[HSE] double perovskite Ba2MgMoO6 (remark: doubtful: two programs disagree under PBEsol): hole mass (harmonic mean over directions) = 1.751 m_e
[r²SCAN+rVV10] Nb2WCo5 in Imm2: density of states within about 0.2 eV of the Fermi level = 1.087 states/eV per atom
[r²SCAN] CaAlGe in P-6m2: density of states within about 0.2 eV of the Fermi level = 0.331 states/eV per atom, mean Fermi velocity = 6.941 10⁵ m/s
[OFR2] PtNi3Al4 in Im-3m: volume = 12.4 Å³ per atom
[rev-vdW-DF2] TiSHCl in R3m: elastic constant C33 = 46.46 GPa, elastic constant C44 = 10.11 GPa, Poisson's ratio (Hill average) = 0.252
[r²SCAN] Sr6SnO8 in Fm-3m: volume = 17.4 Å³ per atom
[AM05] CoCu2In4 in R-3m: net moment = 0.11 μB per atom
[optB86b-vdW] L12 PtNi3, +3% uniaxial strain along [110]: density of states within about 0.2 eV of the Fermi level = 1.649 states/eV per atom, mean Fermi velocity = 2.475 10⁵ m/s, spin polarisation near the Fermi level = -60.17 %, largest spin moment on one atom = 0.688 μB
[rVV10] TaPtS3Se in P3m1: elastic constant C33 = 41.89 GPa, elastic constant C44 = 15.70 GPa, Poisson's ratio (Hill average) = 0.252
[rev-vdW-DF2] GaSeBr7 in Pc, -1% uniaxial strain along [100]: volume = 33.3 Å³ per atom [measured: unstrained GaSeBr7 (Pc): volume 33.69 Å³/atom (208 K, diffraction)]
[r²SCAN] Mg7Pb in P-6m2: density = 3.400 g/cm³, mean distance to the nearest neighbour = 3.137 Å, lattice constant a = 6.324 Å, lattice constant c = 5.321 Å, mean distance from the Pb site to its 12 nearest neighbours = 3.203 Å
[vdW-DF-cx] La4Ir3Zn in Pmm2, +3% uniaxial strain along [100]: density of states within about 0.2 eV of the Fermi level = 0.666 states/eV per atom